Simulation summary

* Ga2In2SSe3 (No. 8): PET-OMat-S+D3(BJ) (machine-learned potential) (remark: without LO-TO splitting) top zone-centre optical mode 286 cm-1
* IrRhPt6 (P-6m2), neutral O interstitial, 24-atom cell: DFT-r2SCAN (remark: doubtful: the cells may differ in a second way, such as a distortion that only some of them made, so their differences needn't come from the stated change) displacement d_max of the most displaced host atom 0.612 Å
* α-O5V2 (010) surface, slab thickness = 17.3 Å: DFT-PBEsol surface energy σ 0.70 J m-2
* PtSi, thin film exposing the (010) face, about 7 Å thick, with titanium in place of the outermost platinum: DFT (LDA) DOS within ~0.2 eV of E_F 0.739 states/eV per atom, maximum site-projected spin moment 0.000 μB
* ZrSnS4 (P2/m), sheet, 2 layers: DFT-HSE06 computed energy gap 1.00 eV
* CoNiSi2 (P21), (100) surface, 8.8 Å film: DFT-PBE DOS within ~0.2 eV of E_F 0.603 states/eV per atom
* AlGaInP3 (No. 44): DFT-PBE bulk elastic modulus 72 GPa
* Hg4SeS3 (Pmm2): Stillinger-Weber (force field) bulk elastic modulus 64 GPa
* SSeW (No. 164), two-dimensional crystal, 3 monolayers: DFT (LDA) (remark: doubtful) CBM depth below vacuum 4.59 eV
* rock-salt CdS: DFT-PBE V/N 20.8 Å³/atom; vs measured: CdS (F-43m): volume 24.81 Å³/atom (diffraction)
* CdN2Si (11-20) surface (No. 160), slab thickness = 6.3 Å: WC (remark: doubtful: it includes the strain energy of another functional's geometry) surface energy σ 0.71 J m-2
* GeN8Si2Sn3 (No. 6): HSE06@PBE computed energy gap 2.49 eV
* CoNi4Si4Ti3 (No. 6), Vac_Ni⁰ defect (site 4 of 4), 24-atom supercell, elemental reference states: MACE-MPA-0 (machine-learned potential) ΔE_f 2.25 eV
* Si5Sn3 (No. 215): DFT-PBEsol electron band mass 0.17 m_0
* CdHgSe2 (No. 1), O_i⁰ defect, 24-atom supercell, elemental reference states: MACE-MPA-0 (machine-learned potential) ΔE_f -0.05 eV
* rock-salt LiCl (Fm-3m), (001) surface, 5.1 Å film: PBE+D3(BJ) surface energy σ 0.37 J m-2
* GeMoSi3W (010) surface (No. 38), slab thickness = 4.6 Å: DFT-r2SCAN surface energy σ 2.10 J m-2
* CGeSi2 (No. 6), Vac_C⁰ defect (site 2 of 3), 24 atoms/cell: DFT-PBEsol mean outward relaxation of the nearest neighbours around the defect -0.194 Å, displacement d_max of the most displaced host atom 1.129 Å
* CoNiPt (No. 156): SevenNet-0 (machine-learned potential) elastic stiffness coefficient c44 67.84 GPa, ν_VRH 0.360
* Cd4S2SeTe (No. 156), Au_Cd defect (next to 1 S and 3 Se), substituted fraction x = 1/16: DFT-PBEsol (remark: doubtful) ⟨d_NN⟩ (dopant site, 4-fold coordination) 2.549 Å
* LaNbO8Si2 (100) surface (No. 119), slab thickness = 3.4 Å: HSE06@PBE computed energy gap 3.50 eV
* Br2CaH12O6 (No. 150), Br_i⁰ defect, 42 atoms/cell: HSE06@PBE computed widest gap in the density of states around E_F 3.246 eV, computed occupied-unoccupied gap 1.535 eV, total spin moment m_s of the cell 1 μB, maximum site-projected spin moment 0.349 μB
* PtSb2 (P-3m1): DFT-PBEsol V/N 23.3 Å³/atom; vs measured: PtSb2 (Pa-3): volume 22.28 Å³/atom (diffraction)
* NaPSn (11-20) surface (No. 186), slab thickness = 3.8 Å: DFT (LDA) mean nearest-neighbour distance 2.566 Å, slab thickness d between the centres of the outermost atoms 1.960 Å, closest atom–atom distance 2.464 Å